Os2Ge3 (P-4c2): theory against experiment

Lattice constant a
- calculated, r2SCAN: 5.778 Å
- lab: 5.713 Å (diffraction)

Lattice constant c
- calculated, r2SCAN: 9.3 Å
- lab: 9.205 Å (diffraction)

Volume
- calculated, HSE06: 15.32 Å³/atom
- calculated, LDA: 15.06 Å³/atom
- calculated, MACE-MPA-0 (machine-learned potential): 15.73 Å³/atom
- calculated, r2SCAN: 15.5 Å³/atom
- calculated, r2SCAN+rVV10: 15.37 Å³/atom
- lab: 15.02 Å³/atom (diffraction)